According to LDA, Y2Sc3AlN6 (P3m1) (+1% biaxial strain in the (0001) plane) has a lattice parameter along the a axis of 3.227 Å, a unit-cell parameter c of 15.49 Å, a mass density of 5.038 g/cm3, an average nearest-neighbour interatomic distance of 2.250 Å, a smallest first-neighbour distance of nitrogen of 2.157 Å and a distance from N to its farthest first-shell neighbor of 2.357 Å.
At the PBE level, MgGeO₂ (C2/m) shows a lattice parameter along the a axis of 4.358 Å, a unit-cell parameter b of 4.255 Å, a unit-cell parameter c of 10.94 Å, a mass density of 4.224 g/cm3, an average nearest-neighbour interatomic distance of 2.048 Å and a β (conventional cell) of 91.77 °.
At the PBE level, BiLi₂AsF₁₂ (P1̄) (+1.6% biaxial strain in the (001) plane) shows a lattice parameter along the a axis of 5.437 Å, a unit-cell parameter b of 5.614 Å, a unit-cell parameter c of 9.256 Å, a mass density of 3.734 g/cm3, an average nearest-neighbour interatomic distance of 1.915 Å and a smallest first-neighbour distance of arsenic of 1.767 Å.
At the PBE level, ordered Ge₁.₅Si₁.₅N₄ (P6̄) shows a lattice parameter along the a axis of 7.886 Å, a unit-cell parameter c of 3.015 Å, a mass density of 4.236 g/cm3, an average nearest-neighbour interatomic distance of 1.775 Å, a smallest first-neighbour distance of nitrogen of 1.742 Å and a distance from N to its farthest first-shell neighbor of 1.869 Å.
According to PBE, Na2Re2AsP (P4mm) (+1.5% biaxial strain in the (001) plane) has a lattice parameter along the a axis of 4.026 Å, a unit-cell parameter c of 7.113 Å, a mass density of 7.552 g/cm3, an average nearest-neighbour interatomic distance of 2.657 Å, a smallest first-neighbour distance of arsenic of 2.550 Å and a distance from As to its farthest first-shell neighbor of 2.550 Å.
According to PBEsol, KLaTi₂O₆ (potassium lanthanum titanium oxide) (Amm2) (+1% biaxial strain in the (001) plane) has a lattice parameter along the a axis of 7.879 Å, a unit-cell parameter b of 5.550 Å, a unit-cell parameter c of 5.459 Å, a mass density of 5.144 g/cm3, an average nearest-neighbour interatomic distance of 2.085 Å and a smallest first-neighbour distance of oxygen of 1.917 Å.
According to PBE, the Ti-W-Co compound TiWCo₆ (P4/mmm) (+1.5% biaxial strain in the (001) plane) has a lattice parameter along the a axis of 5.133 Å, a unit-cell parameter c of 3.537 Å, a mass density of 10.43 g/cm3, an average nearest-neighbour interatomic distance of 2.530 Å, a smallest first-neighbour distance of titanium of 2.543 Å and a distance from Ti to its farthest first-shell neighbor of 2.567 Å.
At the PBEsol level, the Ca-Au compound CaAu₅ (F4̄3m) (-1% biaxial strain in the (111) plane) shows a lattice parameter along the a axis of 7.693 Å, a mass density of 14.96 g/cm3, an average nearest-neighbour interatomic distance of 2.860 Å, a smallest first-neighbour distance of gold of 2.696 Å, a distance from Au to its farthest first-shell neighbor of 3.372 Å and a lattice strain Δd/d_0 of the (111) planes of 0.921 %. As measured, unstrained CaAu5 (C15b, F-43m) has a = 7.747 Å.
At the PBEsol level, a 2D sheet of TiVO₄ (titanium vanadium oxide) shows a lattice parameter along the a axis of 2.909 Å, a unit-cell parameter b of 5.077 Å, an average nearest-neighbour interatomic distance of 1.935 Å, a separation of the outermost nuclei along the surface normal of 1.941 Å, a smallest first-neighbour distance of titanium of 1.949 Å and a distance from Ti to its farthest first-shell neighbor of 1.971 Å.
According to PBEsol, Si₂CGe (P3m1) (+1.5% uniaxial strain along [1-100]) has a lattice parameter along the a axis of 3.413 Å, a unit-cell parameter c of 17.98 Å, a mass density of 3.904 g/cm3, an average nearest-neighbour interatomic distance of 2.052 Å, a smallest first-neighbour distance of silicon of 1.892 Å and a distance from Si to its farthest first-shell neighbor of 2.341 Å.
At the PBE level, SrAl4 (I4/mmm) (+1.5% uniaxial strain along [001]) shows a lattice parameter along the a axis of 4.438 Å, a unit-cell parameter c of 11.43 Å, a mass density of 2.885 g/cm3, an average nearest-neighbour interatomic distance of 2.819 Å, a smallest first-neighbour distance of aluminum of 2.648 Å and a distance from Al to its farthest first-shell neighbor of 2.697 Å. When unstrained SrAl4 (I4/mmm) is measured, a = 4.461, c = 11.209 Å and the density is 2.948 g/cm³ (X-ray density).
According to r²SCAN, ordered CoGe₀.₂₅Si₀.₇₅ (R3) has a lattice parameter along the a axis of 6.254 Å, a unit-cell parameter c of 7.713 Å, a mass density of 7.486 g/cm3, an average nearest-neighbour interatomic distance of 2.310 Å, a smallest first-neighbour distance of germanium of 2.344 Å and a distance from Ge to its farthest first-shell neighbor of 2.757 Å.
At the PBE level, ordered Ge₀.₆₂₅Si₀.₃₇₅ (P3m1) (+2% biaxial strain in the (0001) plane) shows a lattice parameter along the a axis of 4.065 Å, a unit-cell parameter c of 13.00 Å, a mass density of 3.993 g/cm3, an average nearest-neighbour interatomic distance of 2.455 Å, a smallest first-neighbour distance of germanium of 2.431 Å and a distance from Ge to its farthest first-shell neighbor of 2.492 Å.
At the rev-vdW-DF2 level, WMoTe4 (P-3m1) shows a lattice parameter along the a axis of 3.535 Å, a unit-cell parameter c of 28.18 Å, a mass density of 8.608 g/cm3, an average nearest-neighbour interatomic distance of 2.734 Å, a smallest first-neighbour distance of tellurium of 2.731 Å and a distance from Te to its farthest first-shell neighbor of 2.737 Å.
According to r²SCAN, AcN (P63mc) (-0.75% biaxial strain in the (0001) plane) has a lattice parameter along the a axis of 4.254 Å, a unit-cell parameter c of 6.355 Å, a mass density of 8.037 g/cm3, an average nearest-neighbour interatomic distance of 2.534 Å, a smallest first-neighbour distance of nitrogen of 2.534 Å and a distance from N to its farthest first-shell neighbor of 2.553 Å.
According to rev-vdW-DF2, BP (P6̄m2) (+1% biaxial strain in the (0001) plane) has a lattice parameter along the a axis of 3.242 Å, a unit-cell parameter c of 7.161 Å, a mass density of 2.129 g/cm3, an average nearest-neighbour interatomic distance of 1.872 Å, a smallest first-neighbour distance of boron of 1.872 Å and a distance from B to its farthest first-shell neighbor of 1.872 Å. When unstrained BP (cubic, F-43m) is measured, the density is 2.97 g/cm³.